Task: estimate the DFT-PBE result for PtNi7Si4 (space group P-3m1) (external pressure of 5 GPa).
Answer: cell volume per atom 11.2 Å3/atom

Task: estimate the DFT-r2SCAN result for Cs2ZrF4I2 (space group P4/mmm).
Answer: cell volume per atom 27.4 Å3/atom

Task: estimate the MEAM (force field) result for CoFeNi2 (space group Pmmm) (remark: not the ground state).
Answer: cell volume per atom 11.3 Å3/atom

Q: What does SevenNet-0 (machine-learned potential) give for CuRhAl (space group Pmmm)?
A: The cell volume per atom is 16.1 Å3/atom.

Q: What does DFT (LDA) give for SnSi3 (space group P-4m2)?
A: The cell volume per atom is 22.7 Å3/atom.

Task: estimate the Stillinger-Weber (force field) result for Zn3S2Se (space group C222) (uniaxial strain ε = -2.4% along [010]) (remark: doubtful: it relaxed to a cell whose proportions differ from the given one's by over 8%).
Answer: cell volume per atom 19.3 Å3/atom

Q: What does DFT (LDA) give for CsRbAuInCl6 (space group F-43m)?
A: The cell volume per atom is 26.6 Å3/atom.

Task: estimate the DFT-PBEsol result for La5YO9 (space group R3).
Answer: cell volume per atom 15.5 Å3/atom

Q: What does DFT (LDA) give for Si2GeC (space group P3m1)?
A: The cell volume per atom is 14.7 Å3/atom.

Task: estimate the DFT-r2SCAN result for VWCN (space group R3m) (uniaxial strain ε = -1% along [0001]).
Answer: cell volume per atom 9.8 Å3/atom

Task: estimate the DFT-PBE result for InGa2B3N6 (space group P3m1) (external pressure of 4.5 GPa).
Answer: cell volume per atom 9.2 Å3/atom

Q: What does DFT-PBEsol give for Ta3Mg (space group Pm-3n)?
A: The cell volume per atom is 17.9 Å3/atom.

Task: estimate the GFN1-xTB (tight binding) result for Pb4Te3Se (space group Pm-3m) (uniaxial strain ε = -1% along [110]).
Answer: cell volume per atom 29.1 Å3/atom

Q: What does PBE+U give for Ag2CoCrO4 (space group C2/m)?
A: The cell volume per atom is 11.3 Å3/atom.

Task: estimate the MACE-MPA-0 (machine-learned potential) result for Pb2ZrSnSe6 (space group Cm).
Answer: cell volume per atom 34.8 Å3/atom

Task: estimate the DFT-PBEsol result for HfNbTi2O8 (space group Cm).
Answer: cell volume per atom 13.0 Å3/atom

Task: estimate the PBE+D3(BJ) result for ZnSiN2 (space group P-6m2).
Answer: cell volume per atom 11.8 Å3/atom

Q: What does PET-OMAD-S (machine-learned potential) give for GeSi2 (space group I-4m2) (uniaxial strain ε = -1% along [001])?
A: The cell volume per atom is 20.7 Å3/atom.

Task: estimate the DFT-PBE result for orthorhombic tridymite (SiO2) (space group C222_1).
Answer: cell volume per atom 15.7 Å3/atom
When it is measured, the volume is 15.08 Å³/atom (diffraction).

Q: What does DFT-PBE give for Zn2GaSi (space group Fm-3m) (external pressure of 12 GPa)?
A: The cell volume per atom is 14.6 Å3/atom.

Q: What does PBE+D3(BJ) give for GaAlP2 (space group R3m)?
A: The cell volume per atom is 20.3 Å3/atom.

Q: What does DFT-PBEsol give for LaScAl2O6 (space group Imm2)?
A: The cell volume per atom is 10.3 Å3/atom.

Task: estimate the DFT (LDA) result for GaAlNP (space group P3m1).
Answer: cell volume per atom 15.2 Å3/atom

Task: estimate the PBE+D3(BJ) result for CuBiPCl (space group P3m1).
Answer: cell volume per atom 21.1 Å3/atom